Simulation summary

PBE gives O3PbTi [No. 38] a hole effective mass (harmonic mean over directions) of 0.503 m_0. vdW-DF-cx gives B-O5Ta2 (at 2 GPa) a volume of 11.7 Å³/atom. In experiments on O5Ta2 (Pmmm) at ambient pressure, the volume is 12.73 Å³/atom (diffraction). LDA gives As2GaN3 [P3m1] a calculated E_gap of 0.00 eV. PBE+D3(BJ) predicts that NbOI2 [C2] (-3% uniaxial strain along [001]) has an a-axis length of 15.34 Å, a cell length b of 3.896 Å, a lattice parameter c of 7.286 Å, a mass per unit volume of 5.724 g/cm^3, an average distance from each atom to its closest neighbor of 2.334 Å and a shortest Nb–X distance (X in the first shell) of 1.848 Å. When NbOI2 (C2) is measured, a = 15.18, b = 3.92, c = 7.52 Å (on the paper's own axes). r²SCAN predicts that C2HfTi [No. 123] has a density of states within about 0.2 eV of the Fermi energy of 0.123 states/eV per atom, a GH of 190.8 GPa, a Hill Young's modulus EH of 457.1 GPa, a C11 of 502.1 GPa, a C12 of 137.8 GPa and a C13 of 115.0 GPa. rSCAN gives MoW4 [No. 166] (+1% biaxial strain in the (0001) plane) a density of states within about 0.2 eV of the Fermi energy of 0.415 states/eV per atom. PBEsol predicts that HgPtF6 [R-3m] has a me* of 1.05 m_0. optB88-vdW gives CIn2Pt10S [No. 47] a calculated E_gap of 0.00 eV. PBEsol predicts that S6SiSnZr [No. 156] (remark: doubtful: it includes the strain energy of another functional's geometry) has a formation enthalpy of -0.50 eV atom⁻¹. PBEsol predicts that HfO6Si2 [No. 21] has a formation enthalpy of -2.97 eV atom⁻¹. PET-OMAD-S+D3(BJ) (machine-learned potential) predicts that GaInSe2 [No. 160] (remark: without LO-TO splitting) has a highest optical phonon frequency at Γ of 266 cm-1. r²SCAN predicts that CuLa2S6Ti [No. 225] (remark: doubtful: it includes the strain energy of another functional's geometry) has a formation enthalpy of -1.51 eV atom⁻¹. PBE gives hexagonal TeZn [No. 186] (-2% uniaxial strain along [0001]) a lowest optical phonon frequency at Γ (imaginary shown as negative) of 32.42 cm-1. r2SCAN+D4 predicts that AlInTe3 [No. 8] (remark: doubtful: it includes the strain energy of another functional's geometry) has a formation enthalpy of -0.38 eV atom⁻¹. PBE predicts that BaO6SrZr2 [No. 65] has a mass per unit volume of 5.650 g/cm^3, an average distance from each atom to its closest neighbor of 2.244 Å, an a-axis length of 8.344 Å, a cell length b of 8.400 Å, a lattice parameter c of 4.222 Å and a closest interatomic contact involving zirconium of 2.100 Å. PBE predicts that HfTi2 [No. 12] (+1.2% uniaxial strain along [001]) has a density of states within about 0.2 eV of the Fermi energy of 1.100 states/eV per atom, a strain energy of 0.911 meV atom⁻¹ and a stress along the uniaxial loading direction (positive for tension) of 1.372 GPa. LDA predicts that Ba2O6TiZr [No. 225] (+1.5% biaxial strain in the (001) plane, other dimensions held) has a hole effective mass (harmonic mean over directions) of 1.145 m_0, a strain energy of 7.990 meV atom⁻¹ and a ⟨σ∥⟩ (tension positive) of 6.199 GPa. PBE predicts that MoN2W [No. 156] (remark: without LO-TO splitting) has a highest optical phonon frequency at Γ of 717 cm-1. rev-vdW-DF2 predicts that SSe2Sn4Te [No. 6] (on the lattice of Ge4SSe2Te) has an average distance from each atom to its closest neighbor of 2.710 Å and an average distance from the Sn site to its first coordination shell of 2.719 Å. r²SCAN gives Si8Ti3V [No. 38] (-1.6% biaxial strain in the (001) plane) a maximum distance from Ti to its first-shell neighbors of 2.812 Å and a lattice strain perpendicular to the (001) planes of 1.127 %. PBE predicts that As4In6PSb [No. 146] (-0.5% uniaxial strain along [1-100]) has an a-axis length of 7.577 Å, a lattice parameter c of 21.65 Å, a mass per unit volume of 5.263 g/cm^3, an average distance from each atom to its closest neighbor of 2.655 Å, a shortest As–X distance (X in the first shell) of 2.674 Å and a maximum distance from As to its first-shell neighbors of 2.702 Å. PET-OMat-S (machine-learned potential) gives FeNi3 [No. 10] a volume of 11.0 Å³/atom. As measured, FeNi3 (Pm-3m) has a volume of 11.14 Å³/atom (diffraction). PBE predicts that CaY [No. 221] (remark: without LO-TO splitting) has a highest optical phonon frequency at Γ of 174 cm-1. SCAN predicts that pyrite-type PdS2 [Pa-3] has a density of states within about 0.4 eV of the Fermi energy of 0.545 states/eV per atom.